{"compound": "InAl3P4", "space_group": "P-43m", "method": "r²SCAN", "shear elastic modulus [GPa]": 46, "Young's modulus (Y) [GPa]": 117}
{"compound": "Ni2AuSn4", "space_group": "R-3m", "method": "r²SCAN", "theoretical density [g cm⁻³]": 9.51, "energy relative to competing phases [meV atom⁻¹]": -8, "crystal binding energy relative to isolated atoms [eV atom⁻¹]": 3.86, "D(E_F) [per eV per atom]": 0.36}
{"compound": "La10Se19", "space_group": "P42/n", "method": "r2SCAN+rVV10", "net spin moment [μ_B/atom]": 0.00}
{"compound": "LiBa4B3N6", "space_group": "Im-3m", "method": "r²SCAN", "enthalpy of formation [eV atom⁻¹]": -1.17}
{"compound": "Mn4FeGa", "space_group": "C2/m", "method": "r2SCAN+rVV10", "bulk modulus B [GPa]": 105}
{"compound": "AgBi3", "space_group": "Imm2", "method": "rev-vdW-DF2", "enthalpy of formation [eV atom⁻¹]": 0.12}
{"compound": "magnesium scandium sulfide thiospinel", "method": "QSGW", "lowest direct quasiparticle bandgap at the QSGW level [eV]": 3.76, "observed": "band gap 3.0 eV (powder, 300 K, optical)"}
{"compound": "(131)-oriented HfGaGe surface", "space_group": "Cmcm", "method": "r²SCAN", "remark": "on (131), next to Ga, Ge and Hf", "final-state energy for H2 dissociation onto adjacent sites (r2SCAN) [eV]": -0.26}
{"compound": "ScNiSn", "space_group": "Pnma", "method": "r²SCAN", "theoretical density [g cm⁻³]": 6.85, "energy relative to competing phases [meV atom⁻¹]": -1, "crystal binding energy relative to isolated atoms [eV atom⁻¹]": 4.60, "D(E_F) [per eV per atom]": 0.45}
{"compound": "La3Zn3Ge2SbO14", "space_group": "P321", "method": "r2SCAN+U ΔSCF, scaled to measurement", "est. first 4f-to-5d transition energy of Ce(III) in absorption [eV]": 3.35}
{"compound": "Li2Tl2SnTe4", "space_group": "Ibam", "method": "r2SCAN+rVV10", "enthalpy of formation [eV atom⁻¹]": -0.56}
{"compound": "Y5Al2O2", "space_group": "Imma", "method": "r²SCAN", "enthalpy of formation [eV atom⁻¹]": -1.56}
{"compound": "K2In4O7", "space_group": "P-31m", "method": "HSE06", "theoretical bandgap energy [eV]": 2.97}
{"compound": "(010)-oriented CaTi2SnO6 surface", "space_group": "Pmc21", "method": "r²SCAN", "surface energy σ [J m⁻²]": 0.96}
{"compound": "RuRh2", "space_group": "I4/mmm", "method": "r²SCAN", "net spin moment [μ_B/atom]": 0.00}
{"compound": "(100)-oriented Ti3AlC4 surface", "space_group": "Pm-3m", "method": "r²SCAN", "remark": "on the TiAlC2 side of (100), with the saddle 0.32 eV below the gas", "dissociative adsorption barrier of gas-phase H2O (r2SCAN) [eV]": 0.00}
{"compound": "Ac3UO7", "space_group": "Cmcm", "method": "HSE06 with spin-orbit coupling where it matters, at 300 K", "remark": "without spin-orbit coupling", "HSE06 electron DOS mass [m_e]": 4.18}
{"compound": "O3-sodium chromium oxide", "space_group": "R-3m", "system": "gap: own, wavelength: 589, thickness: 500", "method": "r2SCAN+U with independent particles and r2SCAN+U's gap, where absorption reaches 1 per μm", "remark": "by direct transitions alone, 0.30 eV above the indirect gap", "optical absorption edge taken at α = 1 μm⁻¹ [eV]": 3.65}
{"compound": "Ag4P2S7", "space_group": "C2/c", "method": "r2SCAN+rVV10", "theoretical density [g cm⁻³]": 4.43, "energy relative to competing phases [meV atom⁻¹]": -5, "crystal binding energy relative to isolated atoms [eV atom⁻¹]": 3.43, "observed": "density 4.36 g/cm³ (monoclinic, X-ray density, X-ray diffraction)"}
{"compound": "Sr3LaV3O10", "space_group": "P4/mmm", "method": "r²SCAN", "theoretical density [g cm⁻³]": 5.73, "energy relative to competing phases [meV atom⁻¹]": 5, "crystal binding energy relative to isolated atoms [eV atom⁻¹]": 6.17, "D(E_F) [per eV per atom]": 0.25}
{"compound": "(100)-oriented Ca3BiO surface", "space_group": "Pm-3m", "method": "r2SCAN+rVV10", "surface energy σ [J m⁻²]": 0.25}
{"compound": "PdGe7Te16", "space_group": "I-4", "method": "r2SCAN+rVV10", "theoretical density [g cm⁻³]": 5.81, "energy relative to competing phases [meV atom⁻¹]": 85, "crystal binding energy relative to isolated atoms [eV atom⁻¹]": 3.04, "D(E_F) [per eV per atom]": 0.18}
{"compound": "Tb2Ir2Ga", "space_group": "C2/c", "method": "r²SCAN", "V/N [Å^3/atom]": 20.3}
{"compound": "RbAlTi3O8", "space_group": "Cm", "method": "r²SCAN", "net spin moment [μ_B/atom]": 0.00}
{"compound": "Lu7Ni2Te2", "space_group": "Imm2", "method": "PBEsol", "enthalpy of formation [eV atom⁻¹]": -0.66}
{"compound": "GaAl3N4", "space_group": "Pm", "system": "Co_Ga defect", "method": "r2SCAN, against HSE06's band edges", "donor depth below E_c [eV]": 3.80, "acceptor charge transition level referenced to the VBM [eV]": 2.38, "ionization energy of the deepest defect level, measured from the nearer band edge [eV]": 2.38}
{"compound": "Bi8Te3", "space_group": "R-3m", "method": "r2SCAN+rVV10", "shear elastic modulus [GPa]": 19, "Young's modulus (Y) [GPa]": 49}
{"compound": "(010)-oriented Tl2AsF5 surface", "space_group": "Cm", "method": "HSE06, as a correction to r2SCAN+rVV10", "remark": "a learned potential puts a cut that couldn't be used 0.13 J/m² lower", "IP (HSE06) [eV]": 7.53, "E_vac − E_CBM (HSE06, most stable face) [eV]": 2.84}
{"compound": "CuAs2", "space_group": "C2/c", "method": "r²SCAN", "theoretical density [g cm⁻³]": 6.28, "energy relative to competing phases [meV atom⁻¹]": 19, "crystal binding energy relative to isolated atoms [eV atom⁻¹]": 3.20, "D(E_F) [per eV per atom]": 0.31, "observed": "CuAs2 (paxite, P21/c): density 5.97 g/cm³ (calculated from X-ray cell)"}
{"compound": "Ti7MoCo16Ge8", "space_group": "Fm-3m", "method": "r²SCAN", "maximum magnetic moment on an individual atom [μB]": 1.29, "saturation magnetisation μ_0M_s [T]": 0.53, "unsigned degree of spin polarisation at E_F [%]": 100, "energy gain of the FM state over the most stable alternative spin configuration [meV per magnetic atom]": 161}
{"compound": "MoPd4", "space_group": "R-3m", "method": "r²SCAN", "V/N [Å^3/atom]": 15.0}
{"compound": "ZrSe2S", "space_group": "P21/m", "method": "G0W0 with spin-orbit coupling", "theoretical bandgap energy [eV]": 1.49}